Compound  Symmetry  Case  Functional  Remark  Result  observed
Ba2SrTi3O9  Cmmm  +2.4% uniaxial strain along [100], other dimensions held  r2SCAN  -  hole effective mass mh* harmonically averaged over directions 1.219 m_0; E(ε) − E(0) 6.986 meV/atom; uniaxial stress σ (positive in tension) 7.741 GPa  -
CaFCl  P4/nmm  (001) biaxial strain, ε = -0.75%  MACE-MPA-0 (machine-learned potential)  -  V/N 17.3 A^3/atom  unstrained CaFCl (P4/nmm): volume = 17.23 Å³/atom (diffraction)
FeIr  R-3m  +3% equibiaxial strain in (0001), other strain components zero  PBEsol  -  average nearest-neighbor distance 2.629 angstrom; minimum first-shell distance around Fe 2.629 angstrom; largest Fe–ligand distance in the first coordination shell 2.731 angstrom  -
hexagonal CdTe  -  input geometry: Cmc2_1, No. 36  HSE06  -  calculated Eg^dir 1.403 eV  CdTe (P63mc): band gap = 1.47 eV (film, UV-Vis absorption)
ordered W0.5Mo0.5S0.5Se1.5  P3m1  (0001) biaxial strain, ε = -0.75%  GFN1-xTB (tight binding)  -  conduction-band effective mass 0.77 m_0  -
ordered W0.5Mo0.5TeS  -  ultrathin sheet, biaxial in-plane strain ε = +2.4%  PBE  -  N(E) within ~0.2 eV of EF 0.341 states/eV per atom; E(ε) − E(0) 14.53 meV/atom; average in-plane stress (tensile positive) 2.739 N/m  -
AsBiO4  Cmcm  -  WC  doubtful: it includes the strain energy of another functional's geometry  ΔEf -1.21 eV atom⁻¹  AsBiO4 (phase not stated): formation enthalpy = -795.21 kJ/mol (298.15 K)
Al6P5As  P3m1  -  SevenNet-0 (machine-learned potential)  without LO-TO splitting  highest optical phonon frequency at Γ 413 cm^-1  -